Au [Fm-3m], +3% uniaxial strain along [110], other dimensions held by hybrid DFT (HSE06) -> D(E) averaged from about 0.2 eV below to about 0.2 eV above E<sub>F</sub> 0.240 states/eV per atom, mean Fermi velocity ⟨v<sub>F</sub>⟩ 16.15 10⁵ m/s
Mg<sub>2</sub>CaP<sub>2</sub> [P-3m1] by DFT (PBEsol) (remark: without LO-TO splitting) -> ω<sub>max</sub>(Γ) 326 cm-1
V3Mo3Sn2 [R32] by MACE-MPA-0 (machine-learned potential) -> volume per atom 16.0 Å3/atom
AlNaSe<sub>2</sub> [P-3m1] by DFT (r2SCAN) -> volume per atom 20.9 Å3/atom [lab value: AlNaSe2 (C2/c): volume = 24.88 Å³/atom (diffraction)]